lonsdaleite (C) in P63/mmc | LCBOP (force field) | atomic volume 5.7 Å³ per atom [expt.: volume 5.66 Å³/atom (diffraction)]